DFT results

rhombohedral SnGeSeTe [R3m]
functional: GLLB-SC
mean electron effective mass: 0.34 m_e

monoclinic GeSiS2Se2 [C2], neutral sulfur antisite on the selenium site (S_Se), pure-element reservoirs, 30-atom supercell
functional: PBEsol
remark: doubtful: it includes the strain energy of another functional's geometry
formation energy: -0.46 eV

cubic BAs [F-43m]
functional: PET-OMAD-S+D3(BJ) (machine-learned potential)
volume: 13.3 Å³/atom
lab value: volume 13.63 Å³/atom (diffraction)

monoclinic SnGe4SiN8 [C2/m], gallium-for-germanium substitution (Ga_Ge) (4-fold site), substitution level 1/8
functional: PBEsol
remark: doubtful: the moment doesn't fit the electron count, so bands are partly filled on this k-mesh
net spin moment of the cell: 0.862 μB
largest spin moment on one atom: 0.082 μB

trigonal PtSeTe [P3m1], (11-20) surface, t_film = 5.9 Å
functional: PBE
density of states within about 0.2 eV of the Fermi level: 0.422 states/eV per atom

tetragonal Ba3Si4 [P4_2/mnm], neutral missing silicon atom (V_Si) (3-fold site), supercell size: 28 atoms
functional: PBEsol
mean outward shift of the defect site's first shell of neighbours: 0.002 Å
largest shift of a host atom: 0.628 Å

SnGe2Sb6Se6Te6, ultrathin sheet
functional: PBE
remark: doubtful
ionization energy: 5.11 eV

trigonal TiSi5C6 [P3m1], neutral hydrogen interstitial (H_i), supercell size: 48 atoms
functional: PBE
calculated widest gap near the Fermi level: 0.962 eV
calculated gap between filled and empty levels: 0.000 eV